Calculated properties

| Compound | Symmetry | System | Functional | Remark | Result | measured |
|---|---|---|---|---|---|---|
| SrIrGaO6 | P312, #149 | - | OFR2 | doubtful: the average over energy may be far from the value at the Fermi level itself, and can even change the other way | average DOS within approximately ±0.2 eV of the Fermi level 0.699 states/eV per atom | - |
| Ni3Co7 | C2/m | - | SOGGA11 | - | average DOS within approximately ±0.2 eV of the Fermi level 1.142 states/eV per atom; spin polarization near the Fermi level -69.26 %; maximum site-projected spin moment 1.614 μ_B | - |
| NbMoTe4 | P-3m1 | +1% biaxial strain in the (0001) plane | rev-vdW-DF2 | - | average DOS within approximately ±0.4 eV of the Fermi level 0.467 states/eV per atom; strain energy E_s 1.882 meV atom⁻¹; mean biaxial stress (tension positive) 1.297 GPa | - |
| Zr2N2O | I4/mmm, #139 | - | GLLB-SC | - | computed energy gap 3.40 eV | - |
| orthorhombic La2CuO4 | - | under uniaxial strain of +3% in the [010] direction | DFT (r2SCAN) | - | computed energy gap 0.00 eV | - |
| Cd2Hg2S3Se | Pm, #6 | - | DFT (r2SCAN) | - | atomic volume 26.6 Å³/atom | - |
| Ni5Co2Ag4 | Cm, #8 | - | DFT (r2SCAN) | - | average DOS within approximately ±0.4 eV of the Fermi level 0.852 states/eV per atom; spin polarization near the Fermi level -65.34 %; maximum site-projected spin moment 2.115 μ_B | - |
| MnIrZn4 | C2/m, #12 | - | SevenNet-0 (machine-learned potential) | - | E_form -0.12 eV per atom | - |
| K2CdSnI6 | R3, #146 | -2% (0001) biaxial strain | DFT (r2SCAN) | - | electron band mass 0.36 m_0 | - |
| C4F6 | R-3m, #166 | - | DFT (LDA) | doubtful | electron band mass 4.66 m_0 | - |
| Pd7Cd | Fm-3m | - | DFT (LDA) | - | computed energy gap 0.00 eV | - |
| BaB2O4 | R3c, #161 | under uniaxial strain of +2% in the [0001] direction | DFT (r2SCAN) | - | atomic volume 14.0 Å³/atom | unstrained BaB2O4 (R3c): volume = 13.66 Å³/atom (163 K, diffraction) |
| InGa3Al2N6 | R3, #146 | - | DFT-PBEsol | without LO-TO splitting | highest optical phonon frequency at Γ 720 cm-1 | - |
| Ag2Al2S3Te | C2 | - | hybrid DFT (HSE06) | - | computed energy gap 2.63 eV | - |
| BaScGeF | P4/nmm, #129 | in the unit cell of BaScSiF | SevenNet-0 (machine-learned potential) | - | shear modulus (VRH average) 20.29 GPa; VRH Young's modulus 54.59 GPa; second-order elastic constant C11 76.73 GPa; second-order elastic constant C12 50.36 GPa; second-order elastic constant C13 50.53 GPa; second-order elastic constant C33 72.67 GPa | - |
| ReWZr2S8 | P3m1 | - | r2SCAN+D3(BJ) | - | ρ 5.576 g/cm^3; avg. NN distance r_NN 2.481 Å; cell parameter a 3.377 Å; c-axis length 24.40 Å; mean Re-site bond distance (CN = 6) 2.409 Å | - |
| La5Zn2Sn | I4/mcm, #140 | - | r2SCAN+D3(BJ)+SOC | - | atomic volume 30.0 Å³/atom | volume = 31.06 Å³/atom (293 K, diffraction) |
| CaCuBi | F-43m, #216 | - | DFT-PBEsol | without LO-TO splitting | highest optical phonon frequency at Γ 193 cm-1 | - |
| Sr2AsCl | R-3m, #166 | - | SevenNet-l3i5 (machine-learned potential) | - | E_form -1.71 eV per atom | - |
| Zr4V5 | I4/mmm, #139 | - | r2SCAN+D3(BJ) | - | net magnetization 0.99 μB per atom | - |
| Ti3Mo4 | I4/mmm, #139 | - | hybrid DFT (HSE06) | - | average DOS within approximately ±0.2 eV of the Fermi level 0.736 states/eV per atom | - |
| TiSiGe | P2/c, #13 | - | optB88-vdW | - | computed energy gap 0.00 eV | - |
| Fe5Pd6Ge | Immm, #71 | - | LDA (VWN) | - | average DOS within approximately ±0.4 eV of the Fermi level 0.865 states/eV per atom; spin polarization near the Fermi level -62.29 %; maximum site-projected spin moment 2.927 μ_B | - |
| BaAuSn3 | I4mm | - | DFT (r2SCAN) | - | average DOS within approximately ±0.2 eV of the Fermi level 0.243 states/eV per atom | - |